Benchmark for PbGa2S4 (Fddd)

Direct gap
- measured: 2.91 eV (smallest direct gap, 300 K, optical absorption)
- calculated, r²SCAN: 2.84 eV
- calculated, HSE06: 3.28 eV

Density
- measured: 4.94 g/cm³ (orthorhombic, calculated from X-ray cell)
- measured: 4.92 g/cm³ (orthorhombic, calculated from X-ray cell)
- calculated, r²SCAN: 4.81 g/cm³
- calculated, r2SCAN+rVV10: 4.9 g/cm³

Band gap
- measured: 2.46 eV (orthorhombic, single crystal)
- calculated, r²SCAN: 2.77 eV
- calculated, r2SCAN+rVV10: 2.68 eV
- calculated, HSE06: 3.19 eV

Bulk modulus
- measured: 47.3 GPa (high-pressure synchrotron powder XRD)
- calculated, r2SCAN+rVV10: 49 GPa